Computed values

SevenNet-l3i5 (machine-learned potential) gives InZrPd2 [#123] an average volume per atom of 19.0 Å³ per atom.

LDA gives CdPb3Se3Te [#160] an average volume per atom of 29.6 Å³ per atom.

r²SCAN gives CdZn3Se2STe [#8] an average volume per atom of 24.7 Å³ per atom.

r²SCAN predicts that Pt5Au [#123] (-1.2% (001) biaxial strain) has an average volume per atom of 15.6 Å³ per atom.

PET-MAD-S 1.6+D3(BJ) (machine-learned potential) predicts that CdHg3O4 [Pm] (+1% biaxial strain in the (010) plane) has an average volume per atom of 15.3 Å³ per atom.

r²SCAN+rVV10 predicts that Cu2HgPbSe2Te2 [#42] has an average volume per atom of 27.8 Å³ per atom.

TM gives ZrGaSi2 [I4/mmm] an average volume per atom of 15.8 Å³ per atom.

HSE predicts that Al4PAs3 [#25] has an average volume per atom of 22.2 Å³ per atom.

HSE predicts that MgPd2Ga [#194] has an average volume per atom of 16.7 Å³ per atom.

r²SCAN+D3(BJ) predicts that SiH3Br [Cmc21] (at 2 GPa) has an average volume per atom of 14.7 Å³ per atom.

PET-OMAD-S (machine-learned potential) predicts that Pb2GeSn [P-4m2] has an average volume per atom of 34.8 Å³ per atom.

SevenNet-0 (machine-learned potential) predicts that Ba3Bi2 [#164] has an average volume per atom of 48.2 Å³ per atom.

r²SCAN+rVV10 gives Hf3MoC2Si2 [P3m1] an average volume per atom of 14.6 Å³ per atom.

r²SCAN+D3(BJ) predicts that TiPtSTe3 [#6] has an average volume per atom of 24.9 Å³ per atom.

GGA-PBEsol gives Ca3NSb [#221] (under 3 GPa pressure) an average volume per atom of 21.2 Å³ per atom. When Ca3NSb (Pm-3m) at ambient pressure is measured, the volume is 22.87 Å³/atom (diffraction).

r²SCAN gives Bi2Te2Se [#71] an average volume per atom of 34.7 Å³ per atom.